First-principles data

rigid-ion Morse (force field) predicts that ordered Mg0.8Zn0.2O [R-3m, no. 166] (+0.8% biaxial strain in the (0001) plane) has a volume of 9.5 Å³ per atom.
PET-MAD-S 1.6 (machine-learned potential) gives BiSbF6 [Amm2] a volume of 13.8 Å³ per atom.
SevenNet-0 (machine-learned potential) predicts that KAlS2 [Ama2, no. 40] has a volume of 31.3 Å³ per atom.
r²SCAN gives CaRhAg [Imma] a volume of 19.3 Å³ per atom.
rev-vdW-DF2 predicts that 3R-tungsten diselenide (+0.5% biaxial strain in the (0001) plane) has a volume of 20.7 Å³ per atom. Experimentally, unstrained WSe2 (P63/mmc) has a volume of 20.15 Å³/atom (diffraction).
PET-OMAD-S (machine-learned potential) gives In3Al4P7 [R3m, no. 160] (+2.4% uniaxial strain along [1-100]) a volume of 22.7 Å³ per atom.
r²SCAN predicts that ordered AgCuAl3.5In0.5 [Fmm2, no. 42] has a volume of 17.7 Å³ per atom.
MS-B86bl predicts that Nb2NiAl3 [R-3m, no. 166] has a volume of 14.9 Å³ per atom.